First-principles data

- InGa3As4 [Pmm2], -0.5% biaxial strain in the (010) plane: vdW-DF3-opt2 volume 24.1 Å³/atom
- rhombohedral Ga<sub>2</sub>In<sub>2</sub>Se<sub>3</sub>Te [R3m, No. 160]: SevenNet-l3i5+D3(BJ) (machine-learned potential) volume 28.6 Å³/atom
- rhombohedral Ba<sub>2</sub>NiZn [R3m, No. 160]: DFT (r2SCAN) volume 35.8 Å³/atom
- monoclinic Nb<sub>3</sub>O<sub>10</sub>V [Pm, No. 6]: rVV10 volume 12.7 Å³/atom
- trigonal Mo<sub>6</sub>Ta<sub>2</sub>Zr [P-31m, No. 162]: hybrid DFT (HSE06) volume 16.5 Å³/atom
- cubic AuMgPdTi [F-43m, No. 216]: r2SCAN+SOC volume 16.3 Å³/atom
- monoclinic CGe<sub>3</sub>PbSi<sub>2</sub>Sn [Cm, No. 8]: DFT (r2SCAN) volume 22.1 Å³/atom
- L10 PtZn: DFT (LDA) volume 13.5 Å³/atom [observed: volume 14.40 Å³/atom (diffraction)]
- CdSnPAs [I212121], +2% biaxial strain in the (100) plane: DFT (r2SCAN) volume 27.3 Å³/atom
- CdHg2Zn2Se5 [I-4m2], -2% biaxial strain in the (001) plane: CAM-B3LYP volume 26.4 Å³/atom
- K3Sc3Se2STe3 [Cm]: PET-OMat-S (machine-learned potential) volume 29.1 Å³/atom
- hexagonal AlGaY [P-6m2, No. 187]: DFT (PBEsol) (remark: doubtful: it relaxed to a cell whose proportions differ from the given one's by over 8%) volume 19.9 Å³/atom
- orthorhombic BiInS<sub>3</sub> [Cmc2<sub>1</sub>, No. 36]: MACE-MPA-0+D3(BJ) (machine-learned potential) volume 24.7 Å³/atom
- trigonal CaMg<sub>2</sub>Sb<sub>2</sub> [P-3m1, No. 164], uniaxial strain ∥ [11-20]: +1%: DFT (r2SCAN) volume 28.7 Å³/atom [observed: unstrained CaMg2Sb2 (P-3m1): volume 28.51 Å³/atom (diffraction)]
- rhombohedral Mg<sub>2</sub>Ti<sub>3</sub> [R-3m, No. 166], -0.8% isotropic strain within the (0001) plane: MACE-MPA-0 (machine-learned potential) volume 18.7 Å³/atom
- orthorhombic C<sub>4</sub>MoTa<sub>3</sub> [Pmmm, No. 47]: PET-MAD-S 1.6 (machine-learned potential) volume 10.9 Å³/atom